First-principles data

Ag₂Ni₃Sn₂ [No. 12], -1.2% biaxial strain in the (001) plane
functional: MACE-MPA-0 (machine-learned potential)
V/N: 18 Å3/atom

TiMoN [No. 109], +1.2% uniaxial strain along [100]
functional: PBE
V/N: 12 Å3/atom

W₃Ti₂ [No. 139]
functional: EAM (force field)
V/N: 16 Å3/atom

Mn₂SSe [No. 166], +4.5% biaxial strain in the (0001) plane
functional: SevenNet-0 (machine-learned potential)
V/N: 20 Å3/atom

LiNa2CuSe2 [P-6m2], -1% biaxial strain in the (0001) plane
functional: PW91
V/N: 21 Å3/atom

Ag₃Cu₂NiSn₂ [No. 25]
functional: r2SCAN
V/N: 16 Å3/atom

GaAlNAs [No. 160]
functional: PET-OMat-S (machine-learned potential)
V/N: 17 Å3/atom

Ag₂CO₃ [No. 2]
functional: PET-OMat-S (machine-learned potential)
V/N: 15 Å3/atom
measured: Ag2CO3 (P21/m): volume 12.57 Å³/atom (diffraction)

WC-type NbN [No. 187], at 6 GPa
functional: rSCAN
V/N: 11 Å3/atom
measured: NbN (P-6m2) at ambient pressure: volume 10.44 Å³/atom (diffraction)

Mo₆IrPt [No. 200]
functional: MACE-MPA-0 (machine-learned potential)
V/N: 15 Å3/atom

In₂Ga₅AlN₈ [No. 156], +1.6% biaxial strain in the (0001) plane
functional: PET-OMAD-S (machine-learned potential)
V/N: 13 Å3/atom

Cd₃Zn₃S₅Se [No. 156], +2% uniaxial strain along [11-20]
functional: Stillinger-Weber (force field)
V/N: 23 Å3/atom

TaNb₄CN₄ [No. 156]
functional: PBE
V/N: 11 Å3/atom

CoMoGe₂ [No. 4]
functional: PET-OMAD-S (machine-learned potential)
V/N: 14 Å3/atom

ZrTi₃O₈ [No. 115]
functional: PBEsol
V/N: 12 Å3/atom

LaMnAsBi [I4/mmm]
functional: PET-OMat-S (machine-learned potential)
V/N: 25 Å3/atom